crystal, space group, case, experiment, functional, result
europium zinc arsenide EuZn2As2, #164, -, "a = 4.213, c = 7.184 Å (trigonal, 300 K, powder XRD)", PBEsol, unit cell dimension a 4.170 Å; lattice parameter c 6.900 Å; density 6.914 g cm⁻³; ⟨dNN⟩ 2.609 Å; mean As–neighbor distance (4 nearest neighbors) 2.525 Å
indium gallium aluminum oxide InGaAl2O6, #164, "substitutional Ti on the Al site, 1 in 8", -, PBEsol, unit cell dimension a 3.187 Å; lattice parameter c 11.88 Å; average distance from the dopant site to its 5 nearest neighbors 1.926 Å; volumetric strain based on volume per atom 1.854 %
CoNiGeSi, #4, -, -, PBE, unit cell dimension a 4.576 Å; b-axis lattice constant 4.555 Å; lattice parameter c 4.585 Å; density 7.588 g cm⁻³; ⟨dNN⟩ 2.369 Å; cell angle beta (conventional cell) 90.54 deg
WMo3S5Se3, Pm, "Fe substituting for Mo (next to 5 S and 1 Se), 1 in 6", -, r2SCAN+D3(BJ), unit cell dimension a 5.562 Å; b-axis lattice constant 3.232 Å; lattice parameter c 12.60 Å; average distance from the dopant site to its 6 nearest neighbors 2.377 Å; volumetric strain based on volume per atom -0.273 %
SnSi5C6, R3, "N substituting for C (site 4 of 4), 1 in 12", -, PBE, unit cell dimension a 5.497 Å; lattice parameter c 15.62 Å; average distance from the dopant site to its 4 nearest neighbors 1.999 Å; volumetric strain based on volume per atom -0.003 %
niobium boride Nb3B2, #127, -, "a = 6.185, c = 3.28 Å (tetragonal), density = 7.906 g/cm³ (X-ray density)", r2SCAN, unit cell dimension a 6.208 Å; lattice parameter c 3.292 Å; density 7.863 g cm⁻³; ⟨dNN⟩ 2.229 Å; average B nearest-neighbor distance 1.850 Å
ordered Al0.25In0.75N, #215, -, -, PBEsol, unit cell dimension a 4.827 Å
HfZrO4, P-4m2, -, -, PBEsol, unit cell dimension a 3.576 Å; lattice parameter c 5.172 Å
antifluorite magnesium stannide, -, -, "a = 6.765 Å (antifluorite, 298 K), density = 3.53 g/cm³ (antifluorite)", PBEsol, unit cell dimension a 6.742 Å; density 3.627 g cm⁻³; ⟨dNN⟩ 2.919 Å; shortest interatomic contact 2.919 Å
Al6PAs5, #156, "substitutional Be on the Al site (site 5 of 6), 1 in 18", -, PBEsol, unit cell dimension a 3.974 Å; lattice parameter c 19.42 Å; average distance from the dopant site to its 4 nearest neighbors 2.274 Å; volumetric strain based on volume per atom -1.569 %
yavapaiite-type BaGeP2O8, C2/m, "Cl substituting for O (4-fold site), 1 in 24", -, PBEsol, unit cell dimension a 8.086 Å; b-axis lattice constant 5.126 Å; lattice parameter c 7.821 Å; average nearest-neighbor distance at the doped site 2.620 Å; volumetric strain based on volume per atom 3.447 %
PbTiO3 (lead titanate), #160, -, "PbTiO3 (macedonite, tetragonal, P4mm): density = 7.82 g/cm³ (natural mineral)", PBEsol, unit cell dimension a 5.561 Å; density 8.174 g cm⁻³; ⟨dNN⟩ 1.996 Å; mean Pb–neighbor distance (12 nearest neighbors) 2.807 Å
Sr2ZrTiO6, I4/m, -, -, PBE, unit cell dimension a 5.683 Å; lattice parameter c 8.152 Å; density 5.176 g cm⁻³; ⟨dNN⟩ 2.125 Å; shortest interatomic contact 1.983 Å
TaWS3Se, P3m1, -, -, PBE+D3(BJ), unit cell dimension a 3.256 Å; lattice parameter c 12.24 Å
indium aluminum arsenide InAl5As6, #25, -, -, r2SCAN, unit cell dimension a 4.062 Å; b-axis lattice constant 12.20 Å; lattice parameter c 5.739 Å; density 4.082 g cm⁻³; ⟨dNN⟩ 2.469 Å; mean In–neighbor distance (4 nearest neighbors) 2.613 Å
NbP (niobium phosphide), #43, under +0.75% of biaxial strain in the (110) plane, -, PBEsol, unit cell dimension a 4.676 Å; b-axis lattice constant 4.726 Å; lattice parameter c 11.39 Å
aluminum gallium phosphide AlGa2P3, #36, -, -, PBE, unit cell dimension a 11.65 Å; b-axis lattice constant 6.723 Å; lattice parameter c 6.391 Å; density 3.442 g cm⁻³; ⟨dNN⟩ 2.379 Å; shortest interatomic contact 2.377 Å
CsHg2 intermetallic, #227, -, -, r2SCAN, unit cell dimension a 9.532 Å
Ge7C, #156, -, -, PBEsol, unit cell dimension a 3.822 Å; lattice parameter c 12.72 Å; density 5.371 g cm⁻³; ⟨dNN⟩ 2.284 Å; shortest interatomic contact 2.016 Å
TiNbCN, #156, "substitutional B on the C site, 11.1% B", -, PBEsol, unit cell dimension a 2.971 Å; lattice parameter c 5.535 Å; average distance from the dopant site to its 6 nearest neighbors 2.242 Å; volumetric strain based on volume per atom 0.717 %
SrAl4 intermetallic, #139, -, "a = 4.46 Å (BaAl4 type (D1_3), X-ray diffraction), density = 2.948 g/cm³ (X-ray density)", PBEsol, unit cell dimension a 4.417 Å; lattice parameter c 11.20 Å; density 2.971 g cm⁻³; ⟨dNN⟩ 2.783 Å; shortest interatomic contact 2.594 Å
barium silver tin selenide BaAg2SnSe4, #23, -, "a = 7.115, b = 7.499, c = 8.338 Å (298 K, diffraction, on the paper's own axes)", PBE, unit cell dimension a 7.146 Å; b-axis lattice constant 7.711 Å; lattice parameter c 8.572 Å
Heusler MnFe2Si, -, -, a = 5.59 Å (diffraction), LDA, unit cell dimension a 5.478 Å; density 7.868 g cm⁻³; ⟨dNN⟩ 2.372 Å; shortest interatomic contact 2.372 Å
GeSi2N4, #74, -, -, PBEsol, unit cell dimension a 5.584 Å; b-axis lattice constant 5.604 Å; lattice parameter c 7.916 Å